| crystal | space group | case | functional | remark | result | observed |
|---|---|---|---|---|---|---|
| zinc-blende InSb | F-43m | wavelength: 270, thickness: 10 | r2SCAN | only rough, in a semimetal | median-to-maximum ratio of the plasma frequencies along the three principal axes 1 | - |
| cubic LuRh₂In | Fm3̄m | - | r2SCAN | - | enthalpy of formation -0.88 eV/atom | - |
| trigonal LiSbPoO₆ | P312 | - | vdW-DF-cx | - | enthalpy of formation -1.16 eV/atom | - |
| trigonal Na₃H₃Se₂S | P3m1 | - | HSE06 | - | calculated smallest valence-to-conduction band separation at the same k-point 3.76 eV | - |
| orthorhombic TaNbB₄ | Pmmm | - | r2SCAN | - | magnetic moment per atom 0.00 Bohr magnetons per atom | - |
| rhombohedral InSCl | R3m | - | r2SCAN, averaged at 300 K | - | direction-averaged hole mass 1.45 m_e | - |
| orthorhombic BaAu₂GeS₄ | I222 | - | r2SCAN+rVV10 | - | conduction-band density of states effective mass 0.33 m_e; minimum directional electron effective mass 0.27 m_e; effective electron mass mn* in the direction of largest mass 0.42 m_e; CB to CB+1 separation ΔE at the CBM k-point 1.85 eV; hole DOS mass 0.62 m_e; effective hole mass mh* along the direction of smallest mass 0.32 m_e | - |
| orthorhombic YNiC₂ | Amm2 | - | r2SCAN+rVV10 | - | mean atomic volume 12.0 A^3/atom | - |
| orthorhombic Ba₂PdO₃ | Immm | - | r2SCAN | - | mean atomic volume 17.5 A^3/atom | volume = 17.39 Å³/atom (diffraction) |
| monoclinic TlGeCl₃ | P2₁/m | - | HSE06 | - | calculated VBM–CBM gap 3.98 eV | - |
| monoclinic RbIClF | Cm | - | HSE06 | - | calculated VBM–CBM gap 3.70 eV | - |
| Tb2Ir3In | R-3m | - | r2SCAN | - | mean atomic volume 19.1 A^3/atom | - |
| orthorhombic LiOH·H₂O | Pma2 | - | rev-vdW-DF2 | - | mass density 1.61 g cm⁻³ | LiOH(H2O) (C2/m): density = 1.51 g/cm³ (293 K) |
| GeTe3I2 | P-3m1 | - | HSE06 | - | calculated VBM–CBM gap 1.08 eV | - |
| tetragonal AgBi₂ | I4/mcm | - | r2SCAN | - | mass density 10.95 g cm⁻³; cohesive energy per atom 2.31 eV/atom; total DOS at the Fermi energy 0.387 per eV per atom | - |
| rhombohedral Th₂SiP | R3̄m | - | r2SCAN | - | enthalpy of formation -1.23 eV/atom | - |
| tetragonal ThCO₄ | I4₁/amd | temperature: 600 | r2SCAN | - | lattice thermal conductivity along the most conductive direction at 600 K (BTE, r2SCAN) 8.38 W/m-K; r2SCAN-BTE orientationally averaged lattice thermal conductivity at 600 K in the isotopically pure limit 6.30 W/m-K; Γ_4ph/Γ_total of heat-carrying phonons at 600 K (r2SCAN, BTE) 11 %; phonon mean free path at which the normalized cumulative κL reaches 0.5 (BTE with r2SCAN, T = 600 K) 18.7 nm | - |
| rhombohedral Zr₂Se₃ | R3̄m | - | r2SCAN+D4, from the optical spectrum | - | conduction-electron plasma energy 2.75 eV | - |
| CsK2Sb | Fm-3m | - | HSE06 | - | calculated smallest valence-to-conduction band separation at the same k-point 1.77 eV | band gap = 1.0 eV (cubic, p-type photocathode) |
| MgNiF6 | P312 | - | r2SCAN+U | - | mean atomic volume 10.6 A^3/atom | - |
| Ba3Zr2O7 | I4/mmm | - | r2SCAN | without LO-TO splitting | maximum zone-center phonon frequency (no LO-TO splitting) 660 cm-1 | - |
| tetragonal MgIn | P4/mmm | - | r2SCAN+rVV10 | - | mean atomic volume 22.4 A^3/atom | volume = 23.03 Å³/atom (diffraction) |
| cubic LuAg₄In | F4̄3m | - | PBEsol | - | bulk resistivity at room temperature 35.2 μΩ cm | - |
| tetragonal NaZrHO₂ | P4mm | - | r2SCAN+rVV10 | - | mass density 3.66 g cm⁻³; energy relative to competing phases 177 meV atom⁻¹; cohesive energy per atom 5.25 eV/atom | - |